First-principles data

SnZn$_{2}$SiO$_{6}$ (space group R3), ε$_{biax}$ = +2.4% in the (0001) plane
functional: rigid-ion Morse (force field)
energy relative to the unstrained cell: 14.79 meV/atom
mean in-plane stress, positive in tension: 9.323 GPa

wurtzite GaP (space group P6$_{3}$mc), uniaxial strain ε = +0.8% along [11$\bar{2}$0]
functional: PBE
volume: 21.4 Å³/atom
expt.: unstrained GaP (F-43m): volume 20.24 Å³/atom (diffraction)